Computed values

## monoclinic CoPtAl$_2$ (P2$_1$), +0.75% strain applied along the [100] axis
HSE06 results
computed band gap: 0.00 eV

## Ta2Co5NiAl4 (I4/mmm)
OFR2 results
electronic density of states near the Fermi level (within about 0.4 eV): 0.578 states/eV per atom

## TiNb3SSe7 (Pm)
rev-vdW-DF2 results
remark: doubtful: a missing or small moment may come from starting with too little spin, or none
net magnetization: 0.07 μB/atom

## triclinic C$_{11}$H$_7$AuIN (P$\bar{1}$), under 2 GPa pressure
r²SCAN+D3(BJ) results
a-axis length: 4.402 Å
b-axis lattice constant: 9.389 Å
lattice parameter c: 11.85 Å
crystal density: 3.357 g/cm³
nearest-neighbor distance averaged over all atoms: 1.244 Å
shortest H nearest-neighbour distance: 1.079 Å
experiment: C11H7AuIN (P-1): a = 4.74, b = 9.804, c = 12.383 Å (single crystal, 296 K, single-crystal X-ray diffraction, on the paper's own axes)

## cubic Y$_2$Mo$_2$O$_7$ (Fd$\bar{3}$m)
r2SCAN results
average volume per atom: 12.3 Å³/atom
experiment: volume = 12.17 Å³/atom (diffraction)

## cubic WCo$_4$Al (F$\bar{4}$3m)
MACE-MPA-0 (machine-learned potential) results
E$_f$: -0.07 eV/atom

## tetragonal Pb$_3$SeTe$_2$ (I4/mmm)
PBEsol results
average volume per atom: 31.8 Å³/atom

## rhombohedral In$_6$AlAs$_5$Sb$_2$ (R3m)
HSE06 results
computed band gap: 0.00 eV

## SbF4 (P1)
vdW-DF-C09 results
average electron effective mass: 0.94 mₑ

## rhombohedral KAgCl$_3$ (R$\bar{3}$c), initial space group R3c
rSCAN results
electronic density of states near the Fermi level (within about 0.2 eV): 0.269 states/eV per atom
energy per atom referenced to the R$\bar{3}$c structure: 0.00 meV/atom

## wolframite-type MgMoO$_4$ (P2/c)
PBEsol results
average electron effective mass: 1.80 mₑ

## rhombohedral TlUF$_6$ (R$\bar{3}$)
PBEsol results
Voigt–Reuss–Hill shear modulus: 7.77 GPa
Young's modulus E in the Hill approximation: 20.07 GPa
C11: 35.25 GPa
C12: 13.82 GPa
C13: 5.94 GPa
C33: 26.58 GPa

## orthorhombic MoRu$_5$ (Cmmm), under 1.5 GPa pressure
PBEsol results
average volume per atom: 13.6 Å³/atom

## orthorhombic Ta$_6$W$_5$Ru (Immm)
PBEsol results
average volume per atom: 16.3 Å³/atom

## rhombohedral AgNi$_7$ (R$\bar{3}$m)
r2SCAN results
crystal density: 9.386 g/cm³
nearest-neighbor distance averaged over all atoms: 2.456 Å
a-axis length: 2.541 Å
lattice parameter c: 49.26 Å
mean Ni-site bond distance (CN = 12): 2.516 Å

## tetragonal Au$_4$Cu (I4/mmm)
PBEsol results
computed band gap: 0.00 eV